Computed values

With HSE06, we obtain for CaTi4N6 (#63) a calculated direct band gap of 1.46 eV. With HSE06, we obtain for Mg2O(OH)2 (#164) a calculated direct band gap of 5.82 eV. With r2SCAN+rVV10, we obtain for strontium selenogallate (#66) a calculated direct band gap of 2.27 eV. With HSE06, we obtain for GST-124 (#160) a calculated direct band gap of 0.21 eV and a calculated E_g (with SOC) of 0.00 eV. Calculations on Cu2ZnSnTe2Se2 (#5) with HSE06 yield a calculated direct band gap of 0.73 eV, a crystal density of 5.74 g/cm3 and a formation energy with respect to competing phases of 26 meV per atom. Calculations on Na2CdTe2 (Ibam) with r²SCAN yield a calculated direct band gap of 2.00 eV. Calculations on Ba2Sr2As2O (#139) with HSE06 yield a calculated direct band gap of 1.19 eV and a calculated E_g (with SOC) of 1.07 eV. Calculations on NaCaAlSi2O7 (#35) with HSE06 yield a calculated direct band gap of 6.78 eV. Calculations on Cd2GeSe4 (#121) with HSE06 yield a calculated direct band gap of 2.37 eV, a calculated E_g (with SOC) of 2.23 eV, a crystal density of 5.01 g/cm3 and a formation energy with respect to competing phases of 11 meV per atom. With HSE06, we obtain for Pb2InI5 (#140) a calculated direct band gap of 2.45 eV. With HSE06, we obtain for CuInSeS (#24) a calculated direct band gap of 1.01 eV and a calculated E_g (with SOC) of 0.97 eV. When CuInSeS (I-42d) is measured, the band gap is 1.25 eV (powder, diffuse reflectance). When CuInSeS (alloy, I-42d) is measured, the band gap is 1.2 eV. Calculations on Mg2HgSe3 (#9) with HSE06 yield a calculated direct band gap of 2.15 eV and a calculated E_g (with SOC) of 2.04 eV. Calculations on BaSr2MgSi2O8 (#164) with HSE06 yield a calculated direct band gap of 6.91 eV. With HSE06+D3, we obtain for lithium tetrathioantimonate (#31) a calculated direct band gap of 3.48 eV, a calculated E_g (with SOC) of 3.37 eV, a crystal density of 2.76 g/cm3 and a formation energy with respect to competing phases of -7 meV per atom. Calculations on HgCdTe2 (#122) with HSE06 yield a calculated direct band gap of 0.70 eV and a calculated E_g (with SOC) of 0.40 eV. Calculations on CdGa4As4S (#160) with HSE06 yield a calculated direct band gap of 1.13 eV and a calculated E_g (with SOC) of 1.02 eV. With HSE06, we obtain for Pr3NbO4I6 (P63/m) (remark: 4f levels left out) a calculated direct band gap of 2.05 eV. Calculations on Cs3Pb2Br7 (#139) with HSE06 yield a calculated direct band gap of 2.59 eV. Calculations on Li3Ba2NbN4 (#15) with HSE06 yield a calculated direct band gap of 3.59 eV. With HSE06, we obtain for bismuth oxytelluride (#139) a calculated direct band gap of 1.72 eV and a calculated E_g (with SOC) of 0.10 eV. With r²SCAN, we obtain for ThRhSb (F-43m) a calculated direct band gap of 1.29 eV. Calculations on bismuth tellurium bromide (#156) with HSE06+D3 yield a calculated direct band gap of 1.59 eV, a calculated E_g (with SOC) of 0.49 eV, a crystal density of 7.00 g/cm3 and a formation energy with respect to competing phases of -21 meV per atom. Measurements on it find a smallest direct gap of 0.59 eV (absorption edge), a band gap of 0.6 eV (CdI2 type, approximate value) and a density of 6.65 g/cm³ (experimental density). Calculations on wurtzite aluminium nitride with r2SCANh yield a calculated direct band gap of 5.67 eV, a crystal density of 3.29 g/cm3 and a formation energy with respect to competing phases of -1648 meV per atom. Experiment gives AlN (P63mc) a band gap of 6.2 eV (adamantine, 300 K) and a density of 3.26 g/cm³ (2H). With HSE06, we obtain for K2Cu2ThS4 (#12) a calculated direct band gap of 1.95 eV. Experiment gives it a band gap of 2.17 eV (optical measurement). With HSEsol, we obtain for pyrochlore Lu2Ti2O7 (Fd-3m) a calculated direct band gap of 4.43 eV, a calculated E_g (with SOC) of 4.38 eV, a crystal density of 7.59 g/cm3 and a formation energy with respect to competing phases of 13 meV per atom. When it is measured, the density is 7290 kg/m³. Calculations on half-Heusler LiMgBi with HSE06 yield a calculated direct band gap of 1.12 eV. In the lab, it shows a band gap of 0.4 eV (antifluorite type). Calculations on Y6UO12 (#148) with HSE06 yield a calculated direct band gap of 3.78 eV. With optB86b-vdW, we obtain for GeSiSe3 (#12) a calculated direct band gap of 0.65 eV. With HSE06, we obtain for HoAgTe2 (#113) (remark: 4f levels left out) a calculated direct band gap of 1.49 eV and a calculated E_g (with SOC) of 1.37 eV. With HSE06, we obtain for cubic PbTiO3 (Pm-3m) a calculated direct band gap of 2.73 eV and a calculated E_g (with SOC) of 2.68 eV. With HSE06, we obtain for α-PbO2-type tin(IV) oxide (#60) a calculated direct band gap of 3.22 eV, a calculated E_g (with SOC) of 3.22 eV, a crystal density of 7.07 g/cm3 and a formation energy with respect to competing phases of 19 meV per atom. Experimentally, SnO2 (Pbcn) has a band gap of 3.74 eV (film, optical transmission). Experimentally, SnO2 (tetragonal, hexagonal or orthorhombic) has a density of 6.95 g/cm³. Calculations on CaInI3 (Cmcm) with HSE06 yield a calculated direct band gap of 3.68 eV.